DFT results

1. BiNaK2F6 (P4/mmm, no. 123): DFT-PBEsol lowest zone-center optical phonon frequency (negative if imaginary) -85.60 1/cm
2. Sn3CoHf5 (P63/mcm, no. 193): SCAN average DOS within approximately ±0.4 eV of the Fermi level 0.763 states/eV per atom
3. Sn4Ir4Eu3 (I-43m, no. 217): PBE+U ΔE_f -0.51 eV atom⁻¹
4. CuPt-ordered In0.5Ga0.5Sb, +2% biaxial strain parallel to (0001): DFT-PBEsol out-of-plane strain ε_⊥ for the (0001) orientation -1.167 %
5. AlRuLa2O6 (P4/mmm, no. 123): DFT-PBEsol density ρ 7.281 g cm⁻³, mean NN distance 2.059 Å, length of lattice vector a 3.856 Å, unit-cell edge length c 7.699 Å, avg. NN distance at the Ru site (6 neighbors) 1.954 Å
6. PtTiS4 (P2/m, no. 10): rev-vdW-DF2 hole effective mass (harmonic mean over directions) 0.502 m_e
7. BaRbI3 (Pnma, no. 62): DFT-PBE atomic volume 49.7 Å3/atom
8. NaCl-type BaS, uniaxially strained by +2% along [001], zero transverse strain: DFT-PBEsol (remark: without LO-TO splitting) ω_max(Γ) 149 1/cm [measured: unstrained BaS (Fm-3m): highest zone-centre phonon = 150 cm⁻¹ (infrared reflection TO mode)]
9. Na3As-type Na3Sb, under uniaxial strain of +1% in the [1-100] direction: vdW-DF-cx (remark: without LO-TO splitting) ω_max(Γ) 201 1/cm
10. MgHfO3 (R-3): DFT-PBE (remark: without LO-TO splitting) ω_max(Γ) 653 1/cm
11. NiCoFe2 (P4/mmm, no. 123), -2.25% biaxial strain parallel to (001): DFT-PBE average DOS within approximately ±0.2 eV of the Fermi level 1.247 states/eV per atom, average Fermi velocity 2.379 10⁵ m/s, spin polarisation near the Fermi level -74.84 %, max. atomic spin moment m_s 2.763 μB, energy relative to the unstrained structure 2.454 meV per atom, ⟨σ_∥⟩ (tension positive) -1.494 GPa
12. ordered Si0.5Ge0.5 (R-3m, no. 166), under uniaxial strain of +1% in the [0001] direction: PET-OMAD-S (machine-learned potential) atomic volume 21.4 Å3/atom
13. Al3PAs2 (I-4m2), +1.5% uniaxial strain along [100]: DFT (LDA) energy relative to the unstrained structure 1.667 meV per atom, uniaxial stress (+ tensile, − compressive) 1.673 GPa
14. Na2GeO3 (Cmc21, no. 36): DFT-r2SCAN (remark: doubtful) hole effective mass (harmonic mean over directions) 3.392 m_e
15. Sn3VS7Te (R3m, no. 160): DFT-PBE net magnetization 0.08 μB per atom
16. Mn4N (Pm-3m, no. 221): WC (remark: doubtful) net magnetization 0.31 μB per atom [measured: saturation moment per atom = 0.2 μB]
17. KRbAu2 (Fm-3m), -2.4% biaxial strain in the (001) plane: DFT-r2SCAN (remark: without LO-TO splitting) ω_max(Γ) 110 1/cm
18. HfMoN2F2 (P-4m2): SevenNet-l3i5 (machine-learned potential) lowest zone-center optical phonon frequency (negative if imaginary) -148.6 1/cm
19. PdPtTe4 (P21/c, no. 14), under uniaxial strain of -1.2% in the [001] direction: PET-OMAD-S (machine-learned potential) energy relative to the unstrained structure 0.650 meV per atom, uniaxial stress (+ tensile, − compressive) -0.747 GPa
20. WZrLi2O6 (R3, no. 146), -1.5% biaxial strain parallel to (0001): DFT-PBEsol energy relative to the unstrained structure 3.681 meV per atom, ⟨σ_∥⟩ (tension positive) -3.330 GPa
21. MgZn6O7 (R3m): SevenNet-0+D3(BJ) (machine-learned potential) G_Hill 36.31 GPa, E_VRH 99.86 GPa, C11 201.4 GPa, C12 107.7 GPa, C13 91.99 GPa, C33 214.9 GPa
22. Ge2Sc2S2Te3 (Cm, no. 8), external pressure of 3 GPa: WC computed minimum direct band gap 0.339 eV
23. Pb2Sn2Se3Te3 (Cm): rVV10 ΔE_f -0.26 eV atom⁻¹
24. Li2In2SeS3 (C2): PET-MAD-S 1.6 (machine-learned potential) atomic volume 23.6 Å3/atom
25. Zr2HfSr3O9 (P4/mmm, no. 123): DFT-r2SCAN ΔE_f -3.64 eV atom⁻¹
26. ordered TiGa0.5Al0.5 (P4/mmm, no. 123), +0.75% biaxial strain parallel to (001): DFT-PBE lowest zone-center optical phonon frequency (negative if imaginary) 151.7 1/cm
27. Cd3Al3InSc2O12 (Cm, no. 8): DFT-r2SCAN (remark: doubtful) hole effective mass (harmonic mean over directions) 3.611 m_e
28. HfSnSe4 (P4/mmm), at 1 GPa: PW91 average DOS within approximately ±0.2 eV of the Fermi level 0.563 states/eV per atom
29. Ge2C3 (R-3m): GFN1-xTB (tight binding) average DOS within approximately ±0.2 eV of the Fermi level 0.194 states/eV per atom
30. Ag3Cu2NiSn2 (R3m), at 8 GPa: DFT-PBEsol atomic volume 15.0 Å3/atom
31. PtNi4Si10 (R-3m): DFT-PBEsol atomic volume 13.7 Å3/atom
32. AlIn4BN6 (P3m1, no. 156), external pressure of 8 GPa: HSE06@PBE computed band gap E_g 1.18 eV